| Crystal | Space group | Case | observed | Method | Remark | Result |
|---|---|---|---|---|---|---|
| Co2ZrGe2 | I4/mmm | +0.8% (110) biaxial strain | - | HSE06 hybrid DFT | - | electronic density of states near the Fermi level (within about 0.2 eV) 0.332 states/eV per atom; E(ε) − E(0) 2.201 meV per atom; avg. in-plane stress (+ = tension) 2.993 GPa |
| SnPtS2Te2 | P3m1 | - | - | rVV10 | doubtful: it relaxed to a cell whose proportions differ from the given one's by over 8% | electronic density of states near the Fermi level (within about 0.2 eV) 0.417 states/eV per atom; VRH shear modulus G 13.00 GPa; VRH Young's modulus 35.42 GPa; elastic tensor component C11 84.51 GPa; elastic tensor component C12 48.58 GPa; elastic tensor component C13 31.70 GPa |
| HfMoSi | P-62m | - | - | BEEF-vdW | - | electronic density of states near the Fermi level (within about 0.2 eV) 1.078 states/eV per atom |
| CoNi7 | Fm-3m | - | - | HSE12 | - | electronic density of states near the Fermi level (within about 0.2 eV) 0.275 states/eV per atom; spin polarization around the Fermi energy -30.84 %; maximum atom-resolved spin moment 2.159 μB |
| NbIrTiAl | F-43m | - | - | DFT-LDA | not the ground state | electronic density of states near the Fermi level (within about 0.2 eV) 1.372 states/eV per atom; average Fermi velocity 2.495 10⁵ m/s; spin polarization around the Fermi energy 7.46 %; maximum atom-resolved spin moment 0.737 μB |
| Hg4SnSe3Te2 | R3m | - | - | TM | doubtful | electronic density of states near the Fermi level (within about 0.2 eV) 0.326 states/eV per atom |
| La3AuN3 | P4/mmm | - | - | BEEF-vdW | - | electronic density of states near the Fermi level (within about 0.2 eV) 0.288 states/eV per atom |
| ordered Al0.5In0.25Ga0.25 | P4/mmm | - | - | rVV10 | doubtful | electronic density of states near the Fermi level (within about 0.2 eV) 0.448 states/eV per atom; average Fermi velocity 10.87 10⁵ m/s |
| Ir2Si | P-62m | - | - | MS2 | - | electronic density of states near the Fermi level (within about 0.2 eV) 0.885 states/eV per atom |
| InVSe2 | P-6m2 | +1.5% [0001]/[1-100] shear strain | - | WC | - | electronic density of states near the Fermi level (within about 0.2 eV) 0.558 states/eV per atom; average Fermi velocity 3.493 10⁵ m/s |
| Ba2CoAuN | P4/mmm | - | - | HSE06 hybrid DFT | - | electronic density of states near the Fermi level (within about 0.2 eV) 0.385 states/eV per atom |
| ruthenium oxide | P42/mnm | -2.25% (001) biaxial strain | - | DFT (PBEsol) | - | electronic density of states near the Fermi level (within about 0.2 eV) 0.548 states/eV per atom; E(ε) − E(0) 14.87 meV per atom; avg. in-plane stress (+ = tension) -10.58 GPa |
| SrSnP | P4/nmm | - | - | WC | - | electronic density of states near the Fermi level (within about 0.2 eV) 0.266 states/eV per atom |
| SrScGa | P4/nmm | - | - | GAM | doubtful: it relaxed to a cell whose proportions differ from the given one's by over 8% | electronic density of states near the Fermi level (within about 0.2 eV) 1.029 states/eV per atom |
| CaLa2AuAl3Ge2 | Amm2 | - | - | DFT (PBEsol) | - | electronic density of states near the Fermi level (within about 0.2 eV) 0.444 states/eV per atom; VRH shear modulus G 40.63 GPa; VRH Young's modulus 102.7 GPa; Poisson's ratio from the Hill-averaged bulk and shear moduli 0.264; polycrystalline longitudinal elastic wave velocity vl 4.497 km/s; transverse wave speed cT in a polycrystalline solid 2.547 km/s |
| Ta2ZnAl | Amm2 | +3% (001) biaxial strain | - | HSE06 hybrid DFT | - | electronic density of states near the Fermi level (within about 0.2 eV) 0.336 states/eV per atom; average Fermi velocity 4.844 10⁵ m/s; E(ε) − E(0) 29.95 meV per atom; avg. in-plane stress (+ = tension) 9.502 GPa |
| Co2MnAl | P4/mmm | - | - | GAM | - | electronic density of states near the Fermi level (within about 0.2 eV) 1.125 states/eV per atom; average Fermi velocity 2.204 10⁵ m/s; spin polarization around the Fermi energy -38.97 %; maximum atom-resolved spin moment 3.314 μB |
| NiAu5 | Cmmm | - | - | DFT (PBEsol) | - | electronic density of states near the Fermi level (within about 0.2 eV) 0.457 states/eV per atom; VRH shear modulus G 27.01 GPa; VRH Young's modulus 77.16 GPa; Poisson's ratio from the Hill-averaged bulk and shear moduli 0.429; polycrystalline longitudinal elastic wave velocity vl 3.455 km/s; transverse wave speed cT in a polycrystalline solid 1.221 km/s |
| orthorhombic VIr | - | under uniaxial strain of +2.4% in the [010] direction, other dimensions fixed | - | WC | - | electronic density of states near the Fermi level (within about 0.2 eV) 0.704 states/eV per atom; average Fermi velocity 2.595 10⁵ m/s |
| Al2GaB6 | R-3m | - | - | SG4 | - | electronic density of states near the Fermi level (within about 0.2 eV) 0.126 states/eV per atom |
| Ni3Zn2Al | Cmmm | - | - | DFT-LDA | - | electronic density of states near the Fermi level (within about 0.2 eV) 0.487 states/eV per atom |
| ZnRu2B2 | P4/mbm | at the lattice parameters of MgRu2B2 | - | r2SCAN meta-GGA | - | electronic density of states near the Fermi level (within about 0.2 eV) 0.376 states/eV per atom |
| Zr3Nb3Ir2 | Pmm2 | - | - | OFR2 | - | electronic density of states near the Fermi level (within about 0.2 eV) 0.852 states/eV per atom |
| BaZnGe | P63/mmc | - | - | DFT (PBEsol) | - | electronic density of states near the Fermi level (within about 0.2 eV) 0.293 states/eV per atom; polarization-averaged intraband plasma energy 2.102 eV; bare in-plane plasma frequency ωp,ab 2.409 eV; bare c-axis plasma frequency ωp,c 1.285 eV; ⟨ρλ⟩ (orientational average) 51.21 10⁻¹⁶ Ω m²; basal-plane resistivity scaling figure of merit (ρ0λ) 40.85 10⁻¹⁶ Ω m² |
| HfZrTi2Si2 | Cm | - | - | HSE06 hybrid DFT | - | electronic density of states near the Fermi level (within about 0.2 eV) 0.345 states/eV per atom |
| BaPdGeSi2 | I4mm | - | - | DFT-LDA | - | electronic density of states near the Fermi level (within about 0.2 eV) 0.327 states/eV per atom |
| WCuAl2 | P4/mmm | - | - | OFR2 | - | electronic density of states near the Fermi level (within about 0.2 eV) 0.667 states/eV per atom; average Fermi velocity 3.501 10⁵ m/s |
| ordered Sn0.375Ge0.625 | Cm | +1% (001) biaxial strain | - | N12 | - | electronic density of states near the Fermi level (within about 0.2 eV) 0.062 states/eV per atom |
| TaWGe2Si2 | C2/m | - | - | vdW-DF3-opt2 | - | electronic density of states near the Fermi level (within about 0.2 eV) 0.264 states/eV per atom |
| hcp cobalt metal | P63/mmc | +4.5% [1-100]/[0001] shear strain | unstrained Co (P63/mmc): ordered moment = 1.71 μB (powder, for Co) | DFT-LDA | - | electronic density of states near the Fermi level (within about 0.2 eV) 0.831 states/eV per atom; average Fermi velocity 3.584 10⁵ m/s; spin polarization around the Fermi energy -64.06 %; maximum atom-resolved spin moment 1.606 μB; E(ε) − E(0) 7.654 meV per atom; shear stress τ 5.255 GPa |
| RuPtGaAl | F-43m | - | - | revTPSS | - | electronic density of states near the Fermi level (within about 0.2 eV) 0.352 states/eV per atom; average Fermi velocity 4.360 10⁵ m/s |
| CuAg2Sn | I4/mmm | - | - | DFT-LDA | - | electronic density of states near the Fermi level (within about 0.2 eV) 0.268 states/eV per atom |